Calculated properties

DFT (PBEsol) gives BaSc2ZnSe5 in I4/mcm, no. 140 (remark: without LO-TO splitting) a top zone-centre optical mode of 280 cm^-1.
DFT (r2SCAN) predicts that ordered YIn0.5Al0.5 in Amm2, no. 38 (in the Y2InSn lattice) has an intrinsic resistivity at 300 K of 54.2 micro-ohm cm.
HISS gives GeSi3 in Cm a calculated minimum direct band gap of 1.684 eV.
DFT (PBEsol) gives ordered In0.5Ga0.5SbO4 in P-1, no. 2 an incompressibility of 181 GPa.
hybrid DFT (HSE06) gives In2Si in I4/mcm, no. 140 (in the In2Al lattice) a lowest Γ-point phonon frequency excluding acoustic modes (imaginary reported as negative) of -112.2 cm^-1.
DFT (r2SCAN) predicts that FePtPdCu in F222, no. 22 has a density of states N(E) averaged over approximately E_F ± 0.4 eV of 0.402 states/eV per atom, a spin polarisation of the electronic states near the Fermi level of -40.39 % and a maximum local spin moment of 3.469 μB.
SCAN+rVV10 predicts that ordered HgPbAs0.5PSb0.5 in C2, no. 5 has an atomic volume of 29.0 A^3/atom.
r²SCAN+D3(BJ) predicts that CsNaS in P-6m2, no. 187 has a calculated band gap of 2.43 eV.
DFT (r2SCAN) predicts that MgLa2TiO6 in C2/m (+2.4% uniaxial strain along [001], other dimensions held) has a strain energy of 7.058 meV/atom and a uniaxial stress (tension positive) of 7.628 GPa.
PBEsol+D3(BJ) predicts that K2Mg3GeP4 in C222, no. 21 has a ΔH_f of -0.51 eV per atom.
PET-MAD-S 1.6 (machine-learned potential) predicts that HfAgCuIn in F-43m has a lowest Γ-point phonon frequency excluding acoustic modes (imaginary reported as negative) of 118.3 cm^-1.
hybrid DFT (HSE06) predicts that ScAuAg in I4mm, no. 107 (uniaxial strain ε = -2% along [110]) has a density of states N(E) averaged over approximately E_F ± 0.2 eV of 0.275 states/eV per atom, a ⟨v_F⟩ of 6.821 10⁵ m/s, a strain energy of 4.639 meV/atom and a uniaxial stress (tension positive) of -4.038 GPa.
hybrid DFT (HSE06) predicts that Y2ScSi6 in P6/mmm, no. 191 has a calculated band gap of 0.00 eV.
MACE-MPA-0 (machine-learned potential) gives TaSi2C3 in P3m1, no. 156 (uniaxial strain ε = +1% along [0001]) (remark: without LO-TO splitting) a top zone-centre optical mode of 715 cm^-1.
DFT (r2SCAN) predicts that SnGe2Si6C in Cm has an electron band mass of 0.28 m_0.
DFT (LDA) gives ZrNbAl4 in F-43m, no. 216 a density of states N(E) averaged over approximately E_F ± 0.4 eV of 0.412 states/eV per atom.
DFT (r2SCAN) gives scandium vanadate (ScVO4) in P2/c, no. 13 (uniaxial strain ε = -2.4% along [010]) (remark: doubtful: two programs disagree under PBEsol) a low-frequency dielectric constant of 29.3.
HSEsol predicts that Rh7Pt in Fm-3m, no. 225 has a density of states N(E) averaged over approximately E_F ± 0.2 eV of 0.936 states/eV per atom.
DFT (r2SCAN) predicts that Ti2PdAgAl2 in P-6m2, no. 187 has a density of states N(E) averaged over approximately E_F ± 0.2 eV of 0.784 states/eV per atom, a ħω_p (directional average) of 4.299 eV, a bare in-plane plasma frequency ω_p,ab of 2.547 eV, a Drude plasma energy ħω_p along the c axis of 6.516 eV, a directionally averaged resistivity–mean free path product of 10.53 10⁻¹⁶ Ω m² and a product of resistivity and electron mean free path in the ab plane of 28.05 10⁻¹⁶ Ω m².
OFR2 predicts that beta-cristobalite aluminum phosphate in F-43m, no. 216 has an atomic volume of 17.6 A^3/atom. Experiment gives AlPO4 (P3221) a volume of 12.88 Å³/atom (298 K, diffraction).
DFT (r2SCAN) gives TiRhNi2 in I4/mmm, no. 139 (remark: without LO-TO splitting) a top zone-centre optical mode of 261 cm^-1.
PET-OMat-S (machine-learned potential) gives ordered Ti2BiSb2.5As0.5 in Amm2, no. 38 ((010) plane strained biaxially by +2.4%) (remark: without LO-TO splitting) a top zone-centre optical mode of 231 cm^-1.
DFT (r2SCAN) predicts that Rb2TiCl2I4 in C2/m (remark: doubtful) has an electron band mass of 2.01 m_0.
DFT (PBEsol) predicts that KIrSe2 in R3m has an electron band mass of 0.33 m_0.
HSE12s predicts that MgY2SnN4 in I-42m, no. 121 has a Debye temperature derived from elastic moduli of 380.5 K.
DFT (r2SCAN) predicts that TlInRuH6 in P312, no. 149 (remark: doubtful) has an orientationally averaged effective hole mass (harmonic average) of 2.694 m_0.
PET-OMat-S (machine-learned potential) gives CaSn2 in P-3m1, no. 164 an atomic volume of 30.9 A^3/atom.
hybrid DFT (HSE06) predicts that CdSnSTe in Pmm2, no. 25 (remark: without LO-TO splitting) has a top zone-centre optical mode of 241 cm^-1.
DFT (PBEsol) predicts that BeZnSi2Sb4 in I-4, no. 82 has a calculated minimum direct band gap of 0.811 eV.
TASK gives TaRuP in F-43m an electron band mass of 0.30 m_0.
DFT (LDA) gives Y2In2AlN5 in R-3m, no. 166 a calculated band gap of 1.31 eV.
GLLB-SC gives Zn4SSe3 in Cm (-1.5% biaxial strain in the (001) plane) a calculated minimum direct band gap of 2.498 eV.